Calculated properties

With BEEF-vdW, we obtain for hexagonal CsBrF2 (P63/mmc, hexagonal) a calculated smallest direct gap of 2.932 eV.

With B3PW91, we obtain for monoclinic MgSiP2O8 (C2/m, monoclinic) a calculated smallest direct gap of 7.400 eV.

With M06-SX, we obtain for rhombohedral Sn5S2Se2Te (R3m, rhombohedral) a calculated smallest direct gap of 0.422 eV.

Measurements on unstrained InGaZnO4 (R-3m) find a band gap of 3.27 eV (powder, optical gap). Calculations on rhombohedral IGZO (R3m, rhombohedral) (+0.75% [1-100] uniaxial strain) with r2SCAN yield a calculated smallest direct gap of 1.748 eV.

With SOGGA11-X, we obtain for rhombohedral RaSnF6 (R-3, rhombohedral) (P = 6 GPa) a calculated smallest direct gap of 10.14 eV.

Calculations on Mg4SiGeO8 (F-43m) with DD-r²SCANH yield a calculated smallest direct gap of 7.965 eV.

With DSH+SOC, we obtain for InGa6P7 (R3m) (+2% biaxial strain in the (0001) plane, other dimensions held) a calculated smallest direct gap of 1.914 eV.

Calculations on Al2AsSb (R3m) with TPSSh yield a calculated smallest direct gap of 1.182 eV.

With HSE06, we obtain for tetragonal Na2CsNbO4 (I-42m, tetragonal) a calculated smallest direct gap of 5.441 eV.

Calculations on hexagonal InGaAlAs3 (P63mc, hexagonal) with r²SCAN+D4 yield a calculated smallest direct gap of 0.588 eV.

When MgGa2Se4 (R-3m) is measured, the band gap is 2.2 eV (290 K, optical absorption). Calculations on MgGa2Se4 (R-3m) with HSE06+D3(BJ) yield a calculated smallest direct gap of 1.313 eV.

Calculations on monoclinic InGaAl2Sb2As2 (Cm, monoclinic) (+1.2% [010] uniaxial strain) with HSE06 yield a calculated smallest direct gap of 0.934 eV, an energy relative to the unstrained cell of 1.081 meV/atom and a uniaxial stress, positive in tension of 1.053 GPa.